DFT results

Within r2SCAN, CuMg3O4 (Pm-3m) (remark: has imaginary modes; without LO-TO splitting) is found to have an ω_max(Γ) of 540 cm⁻¹.
Within r2SCAN+U, Fe2ScSnO6 (P1) (remark: without LO-TO splitting) is found to have an ω_max(Γ) of 666 cm⁻¹.
AlVO4 (I-4) was studied in r2SCAN (remark: without LO-TO splitting), where its ω_max(Γ) equals 1043 cm⁻¹.
Within r2SCAN+rVV10, Sr2Ca2Sb2S (I4/mmm) (remark: without LO-TO splitting) is found to have an ω_max(Γ) of 419 cm⁻¹.
Pb3(IO3)2Cl4 (C2/c) was studied in r2SCAN (remark: without LO-TO splitting), where its ω_max(Γ) equals 778 cm⁻¹.
CuGa2AsSe2 (Cmc21) was studied in r2SCAN (remark: without LO-TO splitting), where its ω_max(Γ) equals 280 cm⁻¹.
Ba2CoO4 (P21/c) was studied in r2SCAN+U (remark: without LO-TO splitting), where its ω_max(Γ) equals 713 cm⁻¹.
Ca2TiO4 (Pnma) was studied in r2SCAN (remark: without LO-TO splitting), where its ω_max(Γ) equals 772 cm⁻¹.
Within r2SCAN, TlSmMo2O8 (P4/nnc) (remark: without LO-TO splitting) is found to have an ω_max(Γ) of 942 cm⁻¹.
Within r2SCAN+rVV10, YPSe2S2 (P-1) (remark: without LO-TO splitting) is found to have an ω_max(Γ) of 532 cm⁻¹.
yttrium disulfide (YS2) (P21/c) was studied in r2SCAN (remark: without LO-TO splitting), where its ω_max(Γ) equals 401 cm⁻¹.
paraelectric hexagonal YGaO3 was studied in r2SCAN (remark: without LO-TO splitting), where its ω_max(Γ) equals 732 cm⁻¹.
Within r2SCAN+rVV10, La2OTe2 (Ibam) (remark: without LO-TO splitting) is found to have an ω_max(Γ) of 394 cm⁻¹.
Experimentally, ScF3 (Pm-3m) has a highest zone-centre phonon of 520 cm⁻¹ (powder, infrared absorption band). Within r2SCAN, ScF3 (Pm-3m) (remark: without LO-TO splitting) is found to have an ω_max(Γ) of 467 cm⁻¹.
epsilon-magnesium hydroxyphosphate was studied in r2SCAN (remark: without LO-TO splitting), where its ω_max(Γ) equals 3727 cm⁻¹.
MnZrF6·5H2O (C2) was studied in r2SCAN+U+rVV10 (remark: without LO-TO splitting), where its ω_max(Γ) equals 3672 cm⁻¹.